DFT results

- B2 IrAl (Pm-3m, cubic): LDA (remark: without LO-TO splitting) highest zone-center phonon 296 cm-1
- Ca2Pb3O8 (C2/m, monoclinic), at 5 GPa: PBEsol (remark: without LO-TO splitting) highest zone-center phonon 567 cm-1
- cubic magnesium silicide, +1% biaxial strain in the (111) plane: PBEsol (remark: without LO-TO splitting) highest zone-center phonon 284 cm-1 [experiment: unstrained Mg2Si (Fm-3m): highest zone-centre phonon 267 cm⁻¹ (at 300 K)]
- γ-titanium aluminide: PBEsol (remark: without LO-TO splitting) highest zone-center phonon 309 cm-1
- Ga2Al2AsP3 (P3m1, trigonal): PET-OMat-S (machine-learned potential) (remark: without LO-TO splitting) highest zone-center phonon 425 cm-1
- In3AsSb2 (I-4m2, tetragonal): r2SCAN (remark: without LO-TO splitting) highest zone-center phonon 197 cm-1
- Cu2NiSiO4 (P2/m, monoclinic), -1.6% uniaxial strain along [001]: r2SCAN (remark: without LO-TO splitting) highest zone-center phonon 813 cm-1
- ordered Hf0.5Ti0.5Ge (R-3m, rhombohedral): PBEsol (remark: without LO-TO splitting) highest zone-center phonon 287 cm-1
- CuAlS2 (P-4m2): PET-OMAD-S (machine-learned potential) (remark: without LO-TO splitting) highest zone-center phonon 449 cm-1 [experiment: CuAlS2 (I-42d): highest zone-centre phonon 446 cm⁻¹ (single crystal, 300 K, Raman scattering)]
- WTi5C3N3 (P4mm, tetragonal): PBEsol (remark: without LO-TO splitting) highest zone-center phonon 648 cm-1
- L12 Pt3In (Pm-3m, cubic), +0.75% uniaxial strain along [111]: r2SCAN (remark: without LO-TO splitting) highest zone-center phonon 181 cm-1
- CaNi4O8 (R-3m, rhombohedral), -0.5% uniaxial strain along [0001]: PET-OMat-S (machine-learned potential) (remark: without LO-TO splitting) highest zone-center phonon 619 cm-1
- chalcopyrite InGaP2 (I-42d): PBEsol (remark: without LO-TO splitting) highest zone-center phonon 369 cm-1 [experiment: InGaP2 (alloy, F-43m): highest zone-centre phonon 372 cm⁻¹ (infrared transmission)]
- Ti5Au (Cmmm, orthorhombic): r2SCAN (remark: without LO-TO splitting) highest zone-center phonon 278 cm-1
- Al4N3P (Pm, monoclinic), +3% biaxial strain in the (001) plane, other dimensions held: HISS (remark: without LO-TO splitting) highest zone-center phonon 710 cm-1
- cubic perovskite rubidium magnesium chloride, -1% biaxial strain in the (110) plane: PBEsol (remark: without LO-TO splitting) highest zone-center phonon 300 cm-1